Calculations on a neutral Au-on-Ge antisite (site 2 of 3) in La2MnAu3Ge4 (space group P-4m2) (30-atom cell) with PBEsol+DMFT yield a largest screened d-shell local moment in the paramagnetic phase of 3.602 μ_B and a max. instantaneous d moment of 3.735 μ_B.

With LDA, we obtain for the (10-10) wurtzite lithium bromide surface (14.3 Å thin film) a calculated band gap of 4.6 eV. In the lab, bulk LiBr (Fm-3m) shows a band gap of 7.6 eV.